DFT results

ZrU3N4S2 [No. 164] by r2SCAN meta-GGA (remark: the magnetic order is undecided) => net magnetization 0.0 μB per atom
CsTcCl6 [C2/c] by r2SCAN+rVV10 => mass per unit volume 3.46 g cm⁻³, cohesive energy 3.24 eV per atom, total DOS at the Fermi energy 0.594 per eV per atom
MnLaC2 [No. 26] by r2SCAN meta-GGA => volume per atom 15 Å^3/atom
Hf3Bi2Lu2S12 [No. 1] by HSE06 hybrid DFT => calculated minimum direct band gap 2.66 eV
ThTi2N4 [Pbcm] by r2SCAN meta-GGA => calculated VBM–CBM gap 0.9 eV
AuLi2F5 [No. 12] by r2SCAN meta-GGA => mass per unit volume 4.39 g cm⁻³, cohesive energy 3.52 eV per atom
Ti3Fe3SiAs2 [P-62m] by r2SCAN meta-GGA => enthalpy of formation -0.7 eV per atom
MgB2C2 [No. 58] by r2SCAN meta-GGA => calculated minimum direct band gap 2.07 eV
WSrBa2O6 [No. 14] by DFT (PBEsol) => volume per atom 16 Å^3/atom
CoCs2F4 [No. 139] by r2SCAN meta-GGA => net magnetization 0.0 μB per atom
ZrLiNF2 [No. 160] by rev-vdW-DF2 => calculated difference between the minimum direct gap and the fundamental band gap of the freestanding monolayer 0.25 eV, single-layer E_vac − E_VBM (E_vac − EF for a metal) 7.19 eV, vacuum level difference across the freestanding monolayer 1.06 eV, calculated bulk-to-monolayer band-gap widening -0.11 eV, isolated-layer net areal moment density m/A 0 μB per nm²
TiMnCo2As2 [Pmn21] by r2SCAN meta-GGA => enthalpy of formation -0.5 eV per atom
PtRhAs [No. 62] by r2SCAN meta-GGA => mass per unit volume 13.30 g cm⁻³, ΔE vs. competing phases 97 meV per atom, cohesive energy 4.98 eV per atom, total DOS at the Fermi energy 0.18 per eV per atom
vanadium dichloride (VCl2) [No. 34] by r2SCAN+U+rVV10 => largest local moment 2.50 μ_B, magnetisation μ0M 0.00 T, FM stabilisation energy against the most favourable competing order -100 meV per magnetic atom
CrKBr3 [No. 62] by HSE06 hybrid DFT => largest local moment 3.58 μ_B, magnetisation μ0M 0.31 T, FM stabilisation energy against the most favourable competing order 0.0 meV per magnetic atom
PdRb2C2 [No. 164] by DFT (PBE) => volume per atom 27 Å^3/atom; vs observed: volume 26.30 Å³/atom (diffraction)
SnEuF6 [No. 225] by r2SCAN+U, with Eu²⁺ and U = 5 eV => lowest empty 4f level in r2SCAN+U 15.7 eV, r2SCAN+U energy of the highest occupied 4f state 4.9 eV
TiCa2O4 [No. 70] by r2SCAN meta-GGA => net magnetization 0.0 μB per atom
AlBaBO4 [No. 159] by r2SCAN meta-GGA => bulk modulus B0 120 GPa
double perovskite strontium aluminum tantalate by HSE06 hybrid DFT => calculated VBM–CBM gap 5.3 eV
MgCuGa [F-43m] by r2SCAN meta-GGA => volume per atom 17 Å^3/atom
ZnW2O4 [Fd-3m] by HSE06 hybrid DFT => calculated VBM–CBM gap 0.0 eV
gallium(II) selenide (GaSe) [No. 12] by HSE06+D3 => calculated minimum direct band gap 2.31 eV, mass per unit volume 4.90 g cm⁻³; vs observed: GaSe (phase not stated): smallest direct gap 2.13 eV (single crystal, 10 K, direct, at zone centre, n=1 exciton energy plus binding energy, excitonic reflection spectrum), density 5.03 g/cm³ (298 K)
TaInSr2O6 [No. 225] by DFT (PBE) => mass per unit volume 6.71 g cm⁻³, ΔE vs. competing phases 44 meV per atom, cohesive energy 5.87 eV per atom